First-principles data

crystal & symmetry & functional & remark & result & observed \\
\hline
Th5N4H8 & #2 & HSE06 & - & calculated least direct gap 2.31 eV; calculated band gap with spin-orbit coupling 2.14 eV & - \\
Cu2WO4 & P2/c & HSE06 & - & calculated least direct gap 2.76 eV & Cu2WO4 (P1): band gap 1.97 eV (powder, diffuse reflectance) \\
Cs2GeTeSe2 & C2/m & HSE06 & - & calculated least direct gap 1.83 eV; calculated band gap with spin-orbit coupling 1.72 eV; density 4.07 g/cm³; energy above competing phases 12 meV/atom & - \\
Ge3Ir2Te3 & #148 & HSE06 & - & calculated least direct gap 0.89 eV & - \\
Gd4NiGe3O13 & P63 & HSE06 & - & calculated least direct gap 4.97 eV & - \\
TlDyTe2 & #166 & HSE06 & 4f levels left out & calculated least direct gap 1.93 eV; calculated band gap with spin-orbit coupling 0.83 eV & - \\
ordered NdGa0.5Al0.5O3 & #14 & HSE06 & 4f levels left out & calculated least direct gap 6.29 eV; calculated band gap with spin-orbit coupling 6.21 eV & - \\
ZrAuIn & #216 & HSE06 & - & calculated least direct gap 0.88 eV; calculated band gap with spin-orbit coupling 0.58 eV & - \\
AgCuGa2O4 & #187 & HSE06 & - & calculated least direct gap 3.01 eV; calculated band gap with spin-orbit coupling 1.63 eV & - \\
LiCd5InS7 & #6 & HSE06+D3 & - & calculated least direct gap 2.21 eV; calculated band gap with spin-orbit coupling 2.20 eV; density 4.61 g/cm³; energy above competing phases 49 meV/atom & - \\
SnGe9 & P21 & HSE06 & - & calculated least direct gap 0.37 eV; calculated band gap with spin-orbit coupling 0.24 eV & Ge0.9Sn0.1 (alloy, Fd-3m): smallest direct gap 0.53 eV (film, 59 nm, 82 K, photovoltage spectroscopy) \\
Ba2Sb2O5 & #62 & HSE06 & - & calculated least direct gap 3.38 eV; calculated band gap with spin-orbit coupling 3.37 eV & - \\